Computed values

compound	symmetry	case	functional	result	experimental value
V-Ga compound V2Ga5	#127	-	PBE	mean atomic volume 15.5 A^3/atom	volume = 15.47 Å³/atom (diffraction)
lithium chromium selenide (LiCr5Se8)	#12	-	r²SCAN	net magnetization 1.07 μB per atom	-
AgSrF4	I4/mcm	-	PBE	E_form -2.55 eV per atom	-
strontium manganese oxide (Sr2Mn2O5)	#55	double counting: following, kelvin: 600	PBEsol+DMFT at 600 K	relative spectral weight of the magnetic ions at the poorer edge of that gap 59 %	-
calcium europium hydride (CaEu2H6)	#189	-	r²SCAN	net magnetization 1.56 μB per atom	-
cesium copper selenide (Cs3Cu7Se6)	#8	spin-restricted	r2SCAN+rVV10	E_form -0.59 eV per atom	-
manganese cobalt boride (MnCoB2)	#26	-	r²SCAN	density 7.01 g cm⁻³; cohesion energy 5.40 eV per atom; density of states at the Fermi level 0.393 per eV per atom	-
rubidium magnesium rhodium iodide (RbMgRhI6)	#74	-	r2SCAN+rVV10	density 4.39 g cm⁻³; decomposition energy (negative if stable) 169 meV/atom; cohesion energy 2.70 eV per atom	-
Ce-Ni-Pt compound CeNi2Pt3	#191	-	PBE	mean atomic volume 16.8 A^3/atom	-
NdAu2In	Cmcm	no spin	PBE	E_form -0.64 eV per atom	-
thallium calcium iodide (TlCaI3)	#161	-	HSEsol	E_form -1.32 eV per atom	-
barium indium oxide (Ba3In2O6)	#139	-	PBE	density 6.24 g cm⁻³; decomposition energy (negative if stable) -5 meV/atom; cohesion energy 4.77 eV per atom	-